{"formula": "monoclinic Sr4Al2Ge2AsP", "sg": "Pm", "xc": "r²SCAN", "theoretical smallest direct gap [eV]": 0.838}
{"formula": "rhombohedral indium copper sulfide InCuS2", "sg": "R-3m", "xc": "GGA-PBEsol", "theoretical smallest direct gap [eV]": 1.128, "lab value": "InCuS2 (chalcopyrite, I-42d): band gap = 1.55 eV (direct)"}
{"formula": "orthorhombic C2H6IP", "sg": "Pbca", "xc": "DFT-LDA", "theoretical smallest direct gap [eV]": 2.839}
{"formula": "triclinic C4H5AsO4S", "sg": "P-1", "xc": "rVV10", "theoretical smallest direct gap [eV]": 2.581}
{"formula": "orthorhombic C4H10N2O4", "sg": "Pccn", "xc": "rVV10", "theoretical smallest direct gap [eV]": 4.933}
{"formula": "orthorhombic cesium gold sulfide CsAuS", "sg": "Cmcm", "xc": "GGA-PBEsol", "theoretical smallest direct gap [eV]": 1.909}
{"formula": "SbPS2Se2", "sg": "P1", "xc": "evGW0@r2SCAN", "theoretical smallest direct gap [eV]": 2.059}
{"formula": "C6H8N2O2", "sg": "P21/c", "case": "at 4 GPa", "xc": "DD-RSH-CAM", "theoretical smallest direct gap [eV]": 4.418}
{"formula": "triclinic SnSeTe", "sg": "P1", "xc": "r2SCAN+rVV10", "theoretical smallest direct gap [eV]": 0.433}
{"formula": "monoclinic Li2Ga2SiS6", "sg": "Cc", "xc": "HSE", "theoretical smallest direct gap [eV]": 3.658, "shear modulus (Hill average) [GPa]": 21.73, "Young's modulus (Hill average) [GPa]": 53.51, "Poisson's ratio (Hill average)": 0.231, "longitudinal speed of sound in a polycrystal [km/s]": 4.793, "transverse speed of sound in a polycrystal [km/s]": 2.834}
{"formula": "trigonal zirconium hafnium platinum selenide Zr2Hf2PtSe10", "sg": "P3m1", "case": "-1.5% uniaxial strain along [11-20]", "xc": "BEEF-vdW", "theoretical smallest direct gap [eV]": 0.900}
{"formula": "orthorhombic Cu2ZnGeS2Se2", "sg": "Fmm2", "xc": "DFT-LDA", "remark": "doubtful: the gap is so narrow that the bands may be crossed or inverted", "theoretical smallest direct gap [eV]": 0.051, "lab value": "Cu2ZnGeS2Se2 (alloy, I-4): band gap = 1.69 eV (film, external quantum efficiency edge)"}